PBE+D3(BJ) predicts that a monoclinic MgCdZn2O4(010) slab (space group Cm) (t_film = 5.0 Å) has a calculated Eg (direct) of 1.709 eV.
hybrid DFT (HSE06) gives a monoclinic MgPb4SnS6(110) slab (space group P2/m) (t_film = 10.8 Å) a calculated Eg (direct) of 1.177 eV.
PW91 gives trigonal Li2SnN2 (space group P-3m1) a calculated Eg (direct) of 1.663 eV.
HSE06@PBE predicts that a rhombohedral K2ClBr(11-20) slab (space group R-3m) (t_film = 6.8 Å) has a calculated Eg (direct) of 5.003 eV.
HSE06@PBE predicts that hexagonal zinc telluride (space group P6_3mc) has a calculated Eg (direct) of 2.252 eV. Experimentally, ZnTe (P63mc) has a band gap of 2.3 eV (nanostructure, micro-photoluminescence of single nanowires at room temperature).
PBE+D3(BJ) gives a 2D slab of trigonal WSSe (space group P3m1) (1-layer) a calculated Eg (direct) of 1.815 eV. In experiments on WSSe (alloy, P63/mmc), the optical gap is 1.77 eV (1 layer, micro-photoluminescence peak).
LAK gives MgCdTe2 (space group R3m) a calculated Eg (direct) of 1.952 eV.
HSE03 predicts that monoclinic yttrium niobate (space group P2_1) has a calculated Eg (direct) of 4.129 eV. In the lab, YNbO4 (monoclinic fergusonite, C2/c) shows a band gap of 4.55 eV (powder, UV-vis diffuse reflectance).
DFT-PBE gives tetragonal niobium mononitride (space group I4_1md) a calculated Eg (direct) of 0.654 eV.
HSE06+D3(BJ) gives a wurtzite boron phosphide(10-10) slab (space group P6_3mc) (t_film = 8.3 Å) a calculated Eg (direct) of 2.585 eV. Experiment gives BP (F-43m) a smallest direct gap of 4.25 eV (film, photo- and electroreflectance).
HSE06@PBE gives a 2D slab of monoclinic CaH4CdO4 (space group P2/m) (1-layer) a calculated Eg (direct) of 4.492 eV.
PBE+D3 gives a 2D slab of rhombohedral InGaSSe (space group R3m) (number of layers: 2) a calculated Eg (direct) of 1.273 eV.
DFT-PBEsol predicts that a rhombohedral CaZnO2(11-20) slab (space group R-3m) (t_film = 8.0 Å) has a calculated Eg (direct) of 1.420 eV.
optB88-vdW gives a tetragonal sodium tetrasulfide(110) slab (space group I-42d) (t_film = 6.9 Å) a calculated Eg (direct) of 1.951 eV.
HSE06@PBE gives a cotunnite-type calcium hydride(010) slab (t_film = 8.8 Å) a calculated Eg (direct) of 4.332 eV.
hybrid DFT (HSE06) predicts that the (11-20) surface of delafossite CuInO2 (space group R-3m) (6.7 Å film) has a calculated Eg (direct) of 1.442 eV.